First-principles data

SevenNet-0 (machine-learned potential) predicts that TiSnSr2O6 (space group P4/mmm) has a V/N of 13.1 Å^3/atom. GGA-PBE predicts that NbNO (space group I41md) (external pressure of 4 GPa) has a relative change in volume ΔV/V_0 of -2.275 %. revTPSS predicts that Ni3PdCo2 (space group P3m1) has a magnetic moment per atom of 0.97 μB/atom. GW (G₀W₀@PBE) gives GaAl5P6 (space group Cm) a theoretical band gap E_g of 2.63 eV. optB88-vdW predicts that cubic perovskite HfSrO3 (+1.6% [110] uniaxial strain) has an energy difference ΔE with respect to the unstrained lattice of 2.640 meV/atom and an applied uniaxial stress (σ > 0 for tension) of 3.807 GPa. Measurements on NaBr (Fm-3m) find a highest zone-centre phonon of 135 cm⁻¹ (film, far-infrared transmission). PBEsol+D3(BJ) predicts that rock-salt NaBr (space group Fm-3m) (+3% uniaxial deformation along [001], cell otherwise fixed) (remark: without LO-TO splitting) has a highest phonon wavenumber at q = 0 (without LO–TO splitting) of 160 cm⁻¹. GGA-PBE gives InLaSrO4 (space group I4mm) an effective mass of electrons of 0.37 m0. GGA-PBEsol predicts that CdCu2 (space group I4/mmm) has a V/N of 14.1 Å^3/atom. r²SCAN+rVV10 predicts that Li2Cd2NP (space group R3m) (remark: doubtful: it includes the strain energy of another functional's geometry) has a ΔE_f of -0.26 eV per atom. GGA-PBEsol predicts that GeSi7 (space group P-43m) (-0.75% biaxial strain parallel to (001)) has a V/N of 20.1 Å^3/atom. PET-OMAD-S (machine-learned potential) gives MoNaSO (space group R3m) (-1% biaxial strain parallel to (0001)) a V/N of 13.2 Å^3/atom. As measured, InP (F-43m) has a formation enthalpy of -88.7 kJ/mol (298 K). RPBE gives zinc-blende InP a ΔE_f of -0.23 eV per atom. In experiments on InN (P63mc), the volume is 15.39 Å³/atom (diffraction). PET-OMat-S (machine-learned potential) gives B1 InN a V/N of 13.1 Å^3/atom. GW (G₀W₀@PBE) predicts that ScInN2 (space group P4/mmm) (-3% uniaxial strain along [110], other dimensions held) has a theoretical min. direct gap of 1.756 eV. r²SCAN gives HgCuNa (space group P-6m2) a theoretical band gap E_g of 0.00 eV. PBE+U gives SnLa2TiO6 (space group R-3) (remark: doubtful) an effective mass of electrons of 2.77 m0.